DFT results

CdZnSSe (P3m1), substitutional indium impurity at the zinc site (In_Zn) (next to 4 S), 25% In
functional: LDA
calculated energy of the lowest unoccupied state relative to the highest occupied state: 0.000 eV

Li6CoCl8 (I4/mmm), substitutional magnesium impurity at the lithium site (Mg_Li), 1 in 12
functional: PBEsol
net spin magnetisation per cell: 4.999 μB
largest single-site spin moment (m_max): 2.186 μB

beta-InSe (P63/mmc), sheet, 2 layers
functional: LDA
calculated electronic band gap: 0.90 eV
lab value: InSe (P63/mmc): band gap 1.34 eV (as the energy of the lowest free exciton, at 17 K, by optical absorption, on a single crystal)

SnSSe (P2/m)
functional: PBE+D3(BJ)
electron effective mass m*: 0.41 mₑ

Cs6Cl5Br (Cmmm), substitutional selenium impurity at the chlorine site (Se_Cl) (site 2 of 3), 10% Se
functional: PBEsol
unit-cell parameter a: 8.226 angstrom
b-axis lattice constant: 24.71 angstrom
cell length c: 4.109 angstrom
mean dopant-site bond length (CN = 8): 3.616 angstrom
volumetric strain based on volume per atom: 1.317 %

ordered Sn0.5Si0.5O2 (Cmmm), neutral silicon vacancy (V_Si), under +1.5% of biaxial strain in the (010) plane ({110} on the underlying tetragonal axes), 24-atom cell, from the pure elements
functional: PBEsol
E_form: 13.01 eV

InTe (P6_3/mmc), atomically thin sheet, 2 layers
functional: r2SCAN+rVV10
cleavage energy: 0.23 J/m2

2H-WTe2 (P6_3/mmc), atomically thin sheet, 4 layers
functional: r2SCAN+rVV10
mean NN distance: 2.722 angstrom
separation of the outermost nuclei along the surface normal: 24.96 angstrom
avg. interlayer spacing: 7.121 angstrom